Simulation summary

| crystal | space group | case | theory | remark | result | observed |
|---|---|---|---|---|---|---|
| Al3PdCo2 | P4/mmm, No. 123 | (110) surface, film 5.9 angstroms in thickness | HSE12s | - | density of states within about 0.2 eV of the Fermi level 0.267 states/eV per atom; spin polarisation near the Fermi level -5.75 %; largest spin moment on one atom 1.850 μB | - |
| hcp elemental tin | P63/mmc, No. 194 | (0001) surface, film 5.3 angstroms in thickness | r2SCAN meta-GGA | - | density of states within about 0.2 eV of the Fermi level 0.354 states/eV per atom | - |
| Fe2La2P2N | C2/m, No. 12 | (110) surface, film 10.4 angstroms in thickness | r2SCAN meta-GGA | - | density of states within about 0.2 eV of the Fermi level 0.664 states/eV per atom | - |
| Au2ScMgSi2 | P-6m2, No. 187 | (11-20) surface, film 4.2 angstroms in thickness | HSE06 hybrid DFT | - | density of states within about 0.2 eV of the Fermi level 0.524 states/eV per atom | - |
| In3RhIr2Mg3 | P-62m, No. 189 | (10-10) surface, film 13.2 angstroms in thickness | r2SCAN meta-GGA | - | density of states within about 0.2 eV of the Fermi level 0.411 states/eV per atom | - |
| InCuTiMg | P4mm, No. 99 | (110) surface, film 4.3 angstroms in thickness | HSE06 hybrid DFT | - | density of states within about 0.2 eV of the Fermi level 0.613 states/eV per atom | - |
| CuCo2Ti3 | P4/mmm, No. 123 | (110) surface, film 4.2 angstroms in thickness | DFT (PBEsol) | - | density of states within about 0.2 eV of the Fermi level 1.047 states/eV per atom; largest spin moment on one atom 0.000 μB | - |
| Ni2PdGe2 | Pm, No. 6 | (010) surface, film 12.9 angstroms in thickness | vdW-DF3-opt2 | - | density of states within about 0.2 eV of the Fermi level 0.500 states/eV per atom | - |
| In2Cu2Sb | C2/m, No. 12 | - | r2SCAN meta-GGA | - | density of states within about 0.2 eV of the Fermi level 0.321 states/eV per atom | - |
| InLa5Se4 | I4/m, No. 87 | (110) surface, film 13.7 angstroms in thickness | AM05 | - | density of states within about 0.2 eV of the Fermi level 0.469 states/eV per atom | - |
| Ti6CN2O3 | C2/m, No. 12 | (100) surface, film 19.1 angstroms in thickness | DFT (PBEsol) | - | density of states within about 0.2 eV of the Fermi level 0.452 states/eV per atom | - |
| Mg4AuZn3 | R-3m | (10-10) surface, 5.3 Å film | HSE06 hybrid DFT | - | density of states within about 0.2 eV of the Fermi level 0.338 states/eV per atom | - |
| Rh5Cr2 | C2/c, No. 15 | (001) surface, film 16.9 angstroms in thickness | DFT (PBEsol) | - | density of states within about 0.2 eV of the Fermi level 1.196 states/eV per atom; spin polarisation near the Fermi level 6.05 %; largest spin moment on one atom 2.233 μB | - |
| Ag2Au2La | I4/mmm, No. 139 | - | DFT-LDA | - | density of states within about 0.2 eV of the Fermi level 0.421 states/eV per atom | - |
| Ca2Pd6Si | R-3m | (0001) surface, 10.1 Å film | DFT (PBEsol) | - | density of states within about 0.2 eV of the Fermi level 0.318 states/eV per atom | - |
| Cu2NpGe2 | I4/mmm, No. 139 | (100) surface, film 8.0 angstroms in thickness | DFT-LDA | - | density of states within about 0.2 eV of the Fermi level 2.233 states/eV per atom; spin polarisation near the Fermi level 83.37 %; largest spin moment on one atom 3.872 μB | - |
| LaRuZn | - | (10-10) film, about 12 Å thick (on the ordered crystal's own axes), with Y for the outermost La | DFT (PBEsol) | - | density of states within about 0.2 eV of the Fermi level 0.681 states/eV per atom | - |
| GaZnSr | P63/mmc, No. 194 | - | mBEEF | - | density of states within about 0.2 eV of the Fermi level 0.739 states/eV per atom | - |
| Ta4Ga2C | Pbam | (100) surface, 10.8 Å film | DFT (PBEsol) | - | density of states within about 0.2 eV of the Fermi level 0.706 states/eV per atom | - |
| iron monoboride | Cmcm, No. 63 | - | DFT-LDA | - | density of states within about 0.2 eV of the Fermi level 0.827 states/eV per atom; mean Fermi velocity 2.413 10⁵ m/s; spin polarisation near the Fermi level -58.48 %; largest spin moment on one atom 1.094 μB | FeB (Pnma): ordered moment 1.1 μB (for Fe, 4 K, magnetisation) |
| PdBr3 | C2/m, No. 12 | 2D slab, 1-layer | r2SCAN+D3(BJ) | doubtful: the average over energy may be far from the value at the Fermi level itself, and can even change the other way | density of states within about 0.2 eV of the Fermi level 1.457 states/eV per atom | - |
| Rh5Hf4Sc | P4/mmm, No. 123 | - | DFT (PBEsol) | - | density of states within about 0.2 eV of the Fermi level 0.864 states/eV per atom | - |
| La4BBrCl4 | C2/m | - | r2SCAN meta-GGA | - | density of states within about 0.2 eV of the Fermi level 0.440 states/eV per atom | - |
| Sc4Ge2O | I4/mmm, No. 139 | (100) surface, film 10.3 angstroms in thickness | vdW-DF3-opt1 | - | density of states within about 0.2 eV of the Fermi level 1.000 states/eV per atom | - |
| CuAg4 | - | (0001) slab, roughly 11 Å in thickness, a {111} face of the cubic parent, outermost silver substituted with lithium | HSE06 hybrid DFT | - | density of states within about 0.2 eV of the Fermi level 0.319 states/eV per atom | - |
| Sn3Co2Y3 | C2/m, No. 12 | (010) surface, film 10.8 angstroms in thickness | SG4 | - | density of states within about 0.2 eV of the Fermi level 0.943 states/eV per atom | - |
| IrFe7 | I4/mmm, No. 139 | (100) surface, film 10.1 angstroms in thickness | BEEF-vdW | - | density of states within about 0.2 eV of the Fermi level 0.840 states/eV per atom; spin polarisation near the Fermi level -26.60 %; largest spin moment on one atom 2.823 μB | - |
| Au2PtMg3 | P4/mmm, No. 123 | (101) surface, film 12.1 angstroms in thickness | BEEF-vdW | doubtful | density of states within about 0.2 eV of the Fermi level 0.321 states/eV per atom | - |
| RhTi | Cmcm, No. 63 | (010) surface, film 9.3 angstroms in thickness | DFT (PBEsol) | - | density of states within about 0.2 eV of the Fermi level 0.842 states/eV per atom | - |
| SnZn2Sc2 | - | (100) slab, roughly 10 angstroms thick, using the ordered phase's crystallographic axes | HSE06 hybrid DFT | - | density of states within about 0.2 eV of the Fermi level 0.503 states/eV per atom | - |
| Ni6BSn2 | Fm-3m | (111) surface, 17.4 Å film | r2SCAN meta-GGA | - | density of states within about 0.2 eV of the Fermi level 0.647 states/eV per atom | - |
| ordered GaAs0.5Sb0.5 | P21, No. 4 | - | WC | - | density of states within about 0.2 eV of the Fermi level 0.391 states/eV per atom | - |